First-principles data

r2SCAN run on NbMn (space group Pm-3m) finished: shear modulus = 106 GPa, Young's modulus of elasticity = 277 GPa
r²SCAN+rVV10 run on In2TeS2 (space group Cmc21) finished: shear modulus = 12 GPa, Young's modulus of elasticity = 31 GPa
r2SCAN run on Nb2InB2 (space group P4/mbm) finished: shear modulus = 86 GPa, Young's modulus of elasticity = 225 GPa
r2SCAN run on TiPt2Zn (space group I4/mmm) finished: shear modulus = 85 GPa, Young's modulus of elasticity = 225 GPa
r2SCAN run on ScRh3C (space group Pm-3m) finished: shear modulus = 95 GPa, Young's modulus of elasticity = 250 GPa
r2SCAN run on TbAuGa (space group P63/mmc) finished: shear modulus = 51 GPa, Young's modulus of elasticity = 130 GPa
r2SCAN run on MgZn3O4 (space group Cm) finished: shear modulus = 44 GPa, Young's modulus of elasticity = 120 GPa
r2SCAN run on Ti2Pb2C (space group P63/mmc) finished: shear modulus = 40 GPa
PBE run on V2O(PO4) (space group I4_1/amd) finished: shear modulus = 77 GPa, Young's modulus of elasticity = 200 GPa
r2SCAN run on lutetium phosphate (LuPO4) (space group P4/nbm) finished: shear modulus = 94 GPa, Young's modulus of elasticity = 240 GPa [measured: LuPO4 (I41/amd): shear modulus = 73.3 GPa (Hill average of elastic constants measured by Brillouin scattering), Young's modulus = 192.1 GPa (Hill average of elastic constants measured by Brillouin scattering)]
PBE run on Ta2C (space group Pnnm) finished: shear modulus = 142 GPa, Young's modulus of elasticity = 361 GPa
r2SCAN run on NdIrSi3 (space group I4mm) finished: shear modulus = 70 GPa, Young's modulus of elasticity = 179 GPa
r2SCAN run on LaCo3B2 (space group Cmcm) finished: shear modulus = 81 GPa, Young's modulus of elasticity = 202 GPa
r²SCAN+rVV10 run on KTi2VO6 (space group P-1) finished: shear modulus = 30 GPa, Young's modulus of elasticity = 79 GPa
r2SCAN run on LaEuHf2N4 (space group R-3m) finished: shear modulus = 131 GPa, Young's modulus of elasticity = 318 GPa
PBE run on DyOsB2 (space group Pnma) finished: shear modulus = 128 GPa, Young's modulus of elasticity = 320 GPa